## Mn3CoGa4 [P4/mmm], +2% biaxial strain in the (110) plane
PBEsol results
lattice parameter a: 2.723 Å
length of lattice vector c: 13.89 Å
ρ: 8.109 g/cc
⟨dNN⟩: 2.546 Å
distance from gallium to the closest atom in its first coordination shell: 2.455 Å
longest Ga–X distance (X = first-shell neighbor): 2.723 Å

## Co3PtNi2 [P3m1]
PBEsol results
lattice parameter a: 2.553 Å
length of lattice vector c: 12.18 Å
ρ: 11.82 g/cc
⟨dNN⟩: 2.444 Å

## tetragonal Fe2ZnAl [No. 139], spins ferromagnetic
r2SCAN results
lattice parameter a: 3.579 Å
length of lattice vector c: 15.83 Å
ρ: 6.685 g/cc
⟨dNN⟩: 2.531 Å

## orthorhombic TiMo2TaSi4 [No. 25], -2.4% biaxial strain in the (100) plane
r2SCAN results
lattice parameter a: 3.208 Å
b: 7.767 Å
length of lattice vector c: 4.670 Å
ρ: 7.607 g/cc
⟨dNN⟩: 2.576 Å
distance from silicon to the closest atom in its first coordination shell: 2.562 Å

## tetragonal MoWO6 [No. 99], -2% biaxial strain in the (001) plane
r2SCAN results
lattice parameter a: 5.191 Å
ρ: 5.618 g/cc
⟨dNN⟩: 1.795 Å
longest Mo–X distance (X = first-shell neighbor): 1.869 Å

## triclinic Fe2As2TeSe [No. 2]
HSE06 results
lattice parameter a: 5.998 Å
b: 6.024 Å
length of lattice vector c: 6.050 Å
ρ: 7.796 g/cc
⟨dNN⟩: 2.357 Å

## Ag2HgGeSe4 [Pmn21], +2% biaxial strain in the (001) plane
r2SCAN results
lattice parameter a: 8.408 Å
b: 7.520 Å
length of lattice vector c: 6.878 Å
ρ: 6.147 g/cc
⟨dNN⟩: 2.489 Å
distance from mercury to the closest atom in its first coordination shell: 2.666 Å

## trigonal Ga2Al2Se3S [No. 156], at 2 GPa
r²SCAN+D3(BJ) results
lattice parameter a: 3.665 Å
length of lattice vector c: 31.08 Å
ρ: 4.249 g/cc
⟨dNN⟩: 2.400 Å
distance from selenium to the closest atom in its first coordination shell: 2.411 Å
longest Se–X distance (X = first-shell neighbor): 2.428 Å

## trigonal Cd2Hg2STe3 [No. 156], +0.5% biaxial strain in the (0001) plane
r2SCAN results
lattice parameter a: 4.554 Å
length of lattice vector c: 14.76 Å
ρ: 6.520 g/cc
⟨dNN⟩: 2.737 Å
distance from mercury to the closest atom in its first coordination shell: 2.706 Å
longest Hg–X distance (X = first-shell neighbor): 2.852 Å

## Hf3ZrO8 [P-4m2], -3% biaxial strain in the (001) plane
r2SCAN results
lattice parameter a: 3.464 Å
length of lattice vector c: 10.54 Å
ρ: 9.912 g/cc
⟨dNN⟩: 2.026 Å
distance from zirconium to the closest atom in its first coordination shell: 2.037 Å
longest Zr–X distance (X = first-shell neighbor): 2.037 Å

## monoclinic C5H11NO5 [No. 9], at 2 GPa
HSE06+D3 results
lattice parameter a: 9.132 Å
b: 10.24 Å
length of lattice vector c: 7.704 Å
ρ: 1.666 g/cc
⟨dNN⟩: 1.096 Å
distance from hydrogen to the closest atom in its first coordination shell: 0.982 Å

## rhombohedral LaSn2BiO6 [No. 148]
r2SCAN results
lattice parameter a: 6.421 Å
length of lattice vector c: 14.01 Å
ρ: 6.785 g/cc
⟨dNN⟩: 2.177 Å

## orthorhombic Ti2CuAl [No. 47]
r2SCAN results
lattice parameter a: 2.870 Å
b: 3.942 Å
length of lattice vector c: 10.61 Å
ρ: 5.153 g/cc
⟨dNN⟩: 2.587 Å
distance from aluminum to the closest atom in its first coordination shell: 2.615 Å

## rhombohedral Ga3AsTe3 [No. 160], at 3 GPa
PBEsol results
lattice parameter a: 9.749 Å
length of lattice vector c: 6.033 Å
ρ: 6.690 g/cc
⟨dNN⟩: 2.808 Å
distance from gallium to the closest atom in its first coordination shell: 2.884 Å
longest Ga–X distance (X = first-shell neighbor): 3.210 Å

## triclinic C17H13F3O5S [No. 2], at 2 GPa
rVV10 results
lattice parameter a: 7.730 Å
b: 9.041 Å
length of lattice vector c: 10.90 Å
ρ: 1.812 g/cc
⟨dNN⟩: 1.220 Å
distance from sulfur to the closest atom in its first coordination shell: 1.440 Å

## K2AlInSb2 [Cm]
HSE06 results
lattice parameter a: 11.39 Å
b: 4.535 Å
length of lattice vector c: 8.198 Å
ρ: 3.689 g/cc
⟨dNN⟩: 2.980 Å
β angle of the conventional unit cell: 99.71 deg

## monoclinic HfTi2PdNi3P4 [No. 6], at 2 GPa
r2SCAN results
lattice parameter a: 6.126 Å
b: 3.609 Å
length of lattice vector c: 6.963 Å
ρ: 7.342 g/cc
⟨dNN⟩: 2.331 Å
distance from nickel to the closest atom in its first coordination shell: 2.218 Å

## monoclinic Ag2ZnSnS3Te [No. 8]
HSE06 results
lattice parameter a: 8.203 Å
b: 7.888 Å
length of lattice vector c: 7.450 Å
ρ: 5.144 g/cc
⟨dNN⟩: 2.461 Å
β angle of the conventional unit cell: 123.4 deg

## tetragonal Ta4NbW5 [No. 123]
r2SCAN results
lattice parameter a: 3.226 Å
length of lattice vector c: 16.13 Å
ρ: 17.18 g/cc
⟨dNN⟩: 2.793 Å

## orthorhombic ScInAl2N4 [No. 65], at 1.5 GPa
HSE06 results
lattice parameter a: 6.127 Å
b: 8.672 Å
length of lattice vector c: 3.085 Å
ρ: 5.466 g/cc
⟨dNN⟩: 2.157 Å
distance from aluminum to the closest atom in its first coordination shell: 2.168 Å

## V2Rh3Pt [Cmmm]
r2SCAN results
lattice parameter a: 3.826 Å
b: 11.53 Å
length of lattice vector c: 3.736 Å
ρ: 12.21 g/cc
⟨dNN⟩: 2.667 Å
distance from platinum to the closest atom in its first coordination shell: 2.674 Å

## hexagonal TiPdGe [No. 189], +0.8% uniaxial strain along [0001]
r2SCAN results
lattice parameter a: 6.574 Å
length of lattice vector c: 3.746 Å
ρ: 8.062 g/cc
⟨dNN⟩: 2.560 Å
distance from titanium to the closest atom in its first coordination shell: 2.714 Å
longest Ti–X distance (X = first-shell neighbor): 3.025 Å
lab value: unstrained TiPdGe (P-62m): a = 6.603, c = 3.7 Å (X-ray diffraction)

## Cd6S2Se3Te [Pm], -1.6% uniaxial strain along [001]
r2SCAN results
lattice parameter a: 7.528 Å
b: 4.356 Å
length of lattice vector c: 10.43 Å
ρ: 5.357 g/cc
⟨dNN⟩: 2.605 Å
distance from tellurium to the closest atom in its first coordination shell: 2.778 Å

## Ta2FeSi2 [P4/mbm], at 2 GPa
r2SCAN results
lattice parameter a: 5.872 Å
length of lattice vector c: 4.054 Å
ρ: 11.26 g/cc
⟨dNN⟩: 2.394 Å
distance from iron to the closest atom in its first coordination shell: 2.261 Å
longest Fe–X distance (X = first-shell neighbor): 2.261 Å